Computed values

formula; symmetry; case; theory; remark; bulk elastic modulus [GPa]; expt.
GdAlO3 perovskite; -; structure relaxed at the r²SCAN level; RPA; -; 202; bulk modulus 191 GPa (orthorhombic perovskite, single crystal, single-crystal XRD)
spinel Sn3N4; Fd-3m; -; OFR2; -; 179; bulk modulus 149 GPa (γ, spinel, equation of state)
B1 RbCl; -; cell and ions relaxed in r2SCAN+rVV10; AFQMC, under hydrostatic pressure; in a supercell of 8 atoms, carried to the infinite crystal by the RPA; 16; bulk modulus 16.3 GPa (295 K, average of room-temperature measurements in Landolt-Börnstein)
rock-salt EuSe; Fm-3m; -; AM05; -; 49; bulk modulus 52 GPa (cubic)
orthorhombic OsB2; -; -; PET-OMAD, Reuss's bound at 300 K, on a structure that the potential relaxed and DFT didn't; -; 290; bulk modulus 365 GPa
YAB (YAl3(BO3)4); R32; -; rVV10; -; 188; -
Hf2SnC MAX phase; P6_3/mmc; -; optB88-vdW; -; 143; bulk modulus 169 GPa (211 MAX phase, hexagonal, powder, 300 K, high-pressure energy-dispersive XRD in DAC)
hexagonal La2O3; P-3m1; -; LDA, Reuss's bound, as under hydrostatic pressure; -; 124; bulk modulus 113 GPa (powder, high-pressure equation of state)
rutile GeO2; -; structure relaxed at the r²SCAN level; AFQMC, under hydrostatic pressure; in a supercell of 12 atoms, carried to the infinite crystal by the RPA; 259; bulk modulus 257.6 GPa (rutile structure, 298 K, adiabatic)
matlockite-type BaClF; P4/nmm; -; optB86b-vdW; -; 48; bulk modulus 45 GPa (powder, high-pressure X-ray diffraction)
Mn3Sn; P6_3/mmc; -; PBE+D3; -; 129; bulk modulus 64.5 GPa (hexagonal kagome, antiferromagnetic, single crystal, 300 K, resonant ultrasound spectroscopy)
Be2SiO4; R-3; -; vdW-DF3-opt2; -; 182; bulk modulus 201 GPa (phenakite, single crystal, isothermal, single-crystal XRD compression)
cubic BaF2; Fm-3m; -; r2SCANh; -; 62; bulk modulus 57 GPa (cubic, polycrystal, 293 K)
eitelite Na2Mg(CO3)2; -; -; r2SCAN; -; 78; bulk modulus 71.1 GPa (single crystal, synchrotron single-crystal XRD in a diamond-anvil cell to 13.7 GPa)
hexagonal close-packed Os; -; -; SCAN; -; 465; bulk modulus 373 GPa (hcp, 298 K, annealed)
huebnerite MnWO4; -; -; PBEsol; -; 135; bulk modulus 131 GPa (single crystal, high-pressure single-crystal diffraction of Macavei and Schulz)
monoclinic Cu6Sn5; -; -; optB86b-vdW; -; 86; bulk modulus 84.4 GPa (ultrasonic pulse-echo)
chalcopyrite ZnGeP2; I-42d; -; vdW-DF2; -; 60; bulk modulus 79 GPa (energy-dispersive x-ray diffraction in a diamond anvil cell)
hexagonal close-packed Re; -; -; BEEF-vdW; -; 357; bulk modulus 360 GPa (298 K)
spinel FeCr2O4; -; -; HSE06; -; 196; bulk modulus 203.7 GPa (298 K, adiabatic)
bertrandite (Be4Si2O7(OH)2); -; -; vdW-DF-cx; -; 67; bulk modulus 70 GPa (bertrandite, single crystal, isothermal, static compression)
diamond cubic Si; Fd-3m; -; PBE; -; 89; bulk modulus 99 GPa (diamond)
O'3-NaNiO2; -; -; PBE+U; -; 94; bulk modulus 119.6 GPa (monoclinic Jahn-Teller distorted layered, 290 K, high-pressure neutron powder diffraction)
buetschliite (K2Ca(CO3)2); -; -; optB86b-vdW; -; 53; bulk modulus 48.8 GPa (single crystal, 298 K, single-crystal synchrotron XRD in helium to 6 GPa)
pyrite-type RuO2; -; -; BEEF-vdW; -; 263; bulk modulus 399 GPa (cubic Pa-3)
vaesite (NiS2); -; -; LDA; -; 138; bulk modulus 109 GPa (vaesite, isothermal, linear P-V fit to 4 GPa, static compression)
delta-AlO(OH); Pmn2_1; -; optB86b-vdW; -; 168; bulk modulus 162.9 GPa (single crystal, Brillouin scattering)
zinc-blende ZnS; F-43m; -; PBEsol; -; 79; bulk modulus 76.6 GPa (β)
NaBrO3; P2_13; -; optB86b-vdW; -; 32; bulk modulus 29.71 GPa (cubic, single crystal, 300 K, Hill average of single-crystal constants, adiabatic, ultrasonic pulse)
TiOCl; Pmmn; -; vdW-DF3-opt2, Reuss's bound, as under hydrostatic pressure; -; 30; bulk modulus 31 GPa (orthorhombic layered oxyhalide, ambient-pressure phase, 300 K, synchrotron x-ray powder diffraction)
sphene (CaTiSiO5); C2/c; -; RPBE, Reuss's bound, as under hydrostatic pressure; -; 107; bulk modulus 131.4 GPa (titanite A2/a, isothermal, high-pressure A2/a phase, fit to data above 3.6 GPa, K' fixed at 4, high-pressure X-ray diffraction)
face-centered cubic Pb; -; -; LAK; -; 32; bulk modulus 41 GPa